GGA-PBEsol predicts that AgS2V [C2/m, #12] has a crystallographic density Dx of 5.647 g cm⁻³, an average nearest-neighbor distance ⟨dNN⟩ of 2.342 Å, a lattice parameter along the a axis of 5.423 Å, a b of 3.133 Å, a cell length c of 7.924 Å and a β (conventional cell) of 103.2 °.
GGA-PBE gives MoN2Ti [P-6m2, #187] a density of states within about 0.2 eV of the Fermi energy of 0.576 states/eV per atom and an average Fermi velocity of 2.697 10⁵ m/s.
GGA-PBE gives Ag2PdO2 [Immm] (+3.6% biaxial strain in the (001) plane, other dimensions held) an average nearest-neighbor distance ⟨dNN⟩ of 2.193 Å, a smallest first-neighbour distance of palladium of 2.078 Å and a distance from Pd to its farthest first-shell neighbor of 2.078 Å.
Measurements on Si3N4 (P63/m) find a shear modulus of 121 GPa (ceramic, hot-pressed NC-132, with sintering additive, uncorroded), a Young's modulus of 303 GPa (ceramic, 300 to 1260 K, hot-pressed, mean over range), a C11 of 433 GPa (β, single crystal), a C12 of 195 GPa (β, single crystal), a C13 of 127 GPa (single crystal, Brillouin scattering) and a C33 of 574 GPa (β, single crystal). PET-OMat-S (machine-learned potential) predicts that β-trisilicon tetranitride [P63/m, #176] (input structure in space group P63/m) has a shear modulus (VRH average) of 117.8 GPa, a Young's modulus E in the Hill approximation of 302.0 GPa, a C11 of 399.9 GPa, a C12 of 174.9 GPa, a C13 of 106.3 GPa and a C33 of 507.1 GPa.
GGA-PBE gives AlAsGaP [Fmm2, #42] (remark: doubtful: it includes the strain energy of another functional's geometry) a ΔHf of -0.45 eV atom⁻¹.
PBE+U gives SrCdNi4O8 [Imm2] a total magnetic moment per atom of 0.00 μB per atom.
When unstrained FeZr2 (I4/mcm) is measured, the volume is 19.01 Å³/atom (diffraction). LDA predicts that C16 FeZr2 (+1.5% strain applied along the [100] axis) has a volume per atom of 17.5 Å³/atom.
PW91 gives As2Ga3InSb2 [P3m1, #156] (+1.6% biaxial strain parallel to (0001)) a volume per atom of 29.1 Å³/atom.
GGA-PBE predicts that BaCCd2Se [P3m1, #156] has a K0 of 49 GPa.
rev-vdW-DF2 gives MoReTe4 [C2/m, #12] (-2.4% strain applied along the [010] axis) a volume per atom of 25.4 Å³/atom.
LDA predicts that WSeTe [R3m] (remark: doubtful: it includes the strain energy of another functional's geometry) has a ΔHf of -0.29 eV atom⁻¹.
GGA-PBEsol predicts that SnSi2O6 [C2] (+2% uniaxial strain along [001]) (remark: doubtful) has an orientationally averaged effective hole mass (harmonic average) of 3.342 m0.
GGA-PBEsol predicts that SiPd [P63/mmc] (remark: doubtful) has an average Fermi velocity of 7.376 10⁵ m/s.
In experiments on Al2O5Si (P-1), a = 7.12, b = 7.848, c = 5.574 Å (single crystal, single-crystal X-ray diffraction, on the paper's own axes). In experiments on Al2O5Si (kyanite, P-1) at ambient pressure, the density is 3.6 g/cm³ (from specific gravity). r²SCAN gives kyanite (Al2O5Si) [P-1, #2] (at a pressure of 1.5 GPa) a lattice parameter along the a axis of 5.553 Å, a b of 7.104 Å, a cell length c of 7.832 Å, a crystallographic density Dx of 3.699 g cm⁻³, an average nearest-neighbor distance ⟨dNN⟩ of 1.715 Å and a smallest first-neighbour distance of silicon of 1.621 Å.
LAK predicts that NiSe [R-3m] has a total magnetic moment per atom of 0.00 μB per atom.
LDA predicts that a 2D sheet of I4NbS2Se2Ta (εyy = +3%, other strain components zero, y in-plane and ⊥ shortest lattice vector) has an electron affinity (EA) of 3.98 eV.
GGA-PBEsol gives F6LiMnV [P42nm, #102] (-2.25% biaxial strain parallel to (110)) a density of states within about 0.4 eV of the Fermi energy of 0.447 states/eV per atom, a spin polarization near EF of 100 %, a highest spin magnetic moment among all atomic sites of 3.998 Bohr magnetons, a strain energy Es of 6.425 meV/atom and a direction-averaged in-plane stress σip (positive for tension) of -4.188 GPa.
r²SCAN predicts that Au3CsSe2 [P-3m1, #164] (-1.5% biaxial strain parallel to (10-10)) (remark: without LO-TO splitting) has a highest phonon wavenumber at q = 0 (without LO–TO splitting) of 239 cm^-1.
GGA-PBEsol predicts that FeIrMn2 [Fm-3m] (+1% uniaxial strain along [001]) has a density of states within about 0.2 eV of the Fermi energy of 0.955 states/eV per atom, an average Fermi velocity of 2.940 10⁵ m/s, a spin polarization near EF of 80.55 % and a highest spin magnetic moment among all atomic sites of 2.696 Bohr magnetons.
PBE0@PBE predicts that berlinite (aluminium orthophosphate) [P3121, #152] (+3% uniaxial deformation along [11-20], cell otherwise fixed) has a calculated minimum direct energy gap of 8.377 eV.
MACE-MPA-0 (machine-learned potential) gives zinc-blende AlAs [F-43m] (-1% biaxial strain in the (001) plane) a strain energy Es of 1.449 meV/atom and a direction-averaged in-plane stress σip (positive for tension) of -0.994 GPa.
GGA-PBE predicts that Ga2AlN3 [P3m1] (+1.5% biaxial strain in the (0001) plane) has an orientationally averaged effective hole mass (harmonic average) of 0.524 m0, a strain energy Es of 6.480 meV/atom and a direction-averaged in-plane stress σip (positive for tension) of 5.966 GPa.
GGA-PBEsol gives CsRbGa2BrCl5 [Imm2] a calculated minimum direct energy gap of 1.758 eV.
PBE+SOC gives Cu3Mg [P-3m1, #164] (at a pressure of 2 GPa) a density of states within about 0.2 eV of the Fermi energy of 0.289 states/eV per atom and an average Fermi velocity of 9.858 10⁵ m/s.
GGA-PBEsol gives InGaZnO4 [R3m] a volume per atom of 11.7 Å³/atom.
r2SCAN+D3(BJ) gives ZrSnS2Se2 [P3m1] a crystallographic density Dx of 4.911 g cm⁻³, an average nearest-neighbor distance ⟨dNN⟩ of 2.615 Å, a lattice parameter along the a axis of 3.735 Å, a cell length c of 12.09 Å and an average distance from the Zr site to its 6 nearest neighbors of 2.628 Å.
PBE+D3(BJ) gives PdPtSe2 [C2/m, #12] a ΔHf of -0.22 eV atom⁻¹.
LDA predicts that ordered Ge0.75Si0.25 [P-6m2, #187] (+1.5% strain applied along the [0001] axis) (remark: without LO-TO splitting) has a highest phonon wavenumber at q = 0 (without LO–TO splitting) of 392 cm^-1.
r²SCAN gives HgPSe2 [R-3m] a density of states within about 0.2 eV of the Fermi energy of 0.465 states/eV per atom and an average Fermi velocity of 7.014 10⁵ m/s.
GGA-PBE gives HfO4Sn [P4/mmm, #123] (remark: doubtful: it includes the strain energy of another functional's geometry) a ΔHf of -2.30 eV atom⁻¹.
GGA-PBEsol gives AuCo2FeNi4 [Pmm2, #25] (+1% biaxial strain parallel to (100)) a volume per atom of 11.4 Å³/atom.
GGA-PBEsol gives AlGaInP3 [Pmm2, #25] a volume per atom of 21.9 Å³/atom.